DFT results

Calculations on cubic argon [Pm-3n] (at 1.5 GPa) with HSE06+D3 yield a volume of 33 Å³ per atom.
With r2SCAN, we obtain for rhombohedral BaB2HfO6 [R-3] (-1% uniaxial strain along [11-20]) a volume of 13 Å³ per atom. In the lab, unstrained BaB2HfO6 (R3c) shows a volume of 13.00 Å³/atom (295 K, diffraction).
Calculations on Mg4S2SeTe [Amm2] with r2SCAN yield a volume of 26 Å³ per atom.
With r2SCAN, we obtain for tetragonal copper indium selenide [P-4m2] (+3% biaxial strain in the (001) plane) a volume of 25 Å³ per atom. In experiments on unstrained CuInSe2 (I-42d), the volume is 24.26 Å³/atom (diffraction).
Calculations on cubic barium zirconium lead oxide Ba4Zr3PbO12 [Im-3m] (+0.8% uniaxial strain along [111]) with HSE06 yield a volume of 15 Å³ per atom.
Calculations on cubic barium scandium iron oxide Ba2ScFeO6 [Fm-3m] with r2SCAN (remark: not the ground state) yield a volume of 13 Å³ per atom.
Calculations on trirutile-type magnesium ditantalate (+0.8% uniaxial strain along [110]) with r2SCAN yield a volume of 11 Å³ per atom. Measurements on unstrained MgTa2O6 (P42/mnm) find a volume of 11.38 Å³/atom (diffraction).
Calculations on orthorhombic AgAuSn8 intermetallic [C222] with HISS yield a volume of 25 Å³ per atom.
With MACE-MPA-0 (machine-learned potential), we obtain for tetragonal AgAlSiSe4 [I-4] a volume of 26 Å³ per atom.
With HSE06, we obtain for hexagonal ordered Si0.5Ge0.5 [P-6m2] (+0.5% biaxial strain in the (0001) plane) a volume of 22 Å³ per atom.
Calculations on monoclinic ordered Pt3Si0.5Ge1.5 [C2/m] with HSE06 yield a volume of 16 Å³ per atom.
Calculations on monoclinic aluminum gallium selenide AlGaSe3 [Cc] with HISS yield a volume of 28 Å³ per atom.
With PBEsol, we obtain for rhombohedral NaLiTiTeO6 [R3] a volume of 12 Å³ per atom.
With HSE06, we obtain for rhombohedral Er2SbSe [R-3m] a volume of 26 Å³ per atom.
With PBEsol, we obtain for rhombohedral strontium platinum germanide Sr2Pt3Ge [R-3m] a volume of 19 Å³ per atom.
Calculations on tetragonal PbGeTe4 [I422] with PBEsol yield a volume of 30 Å³ per atom.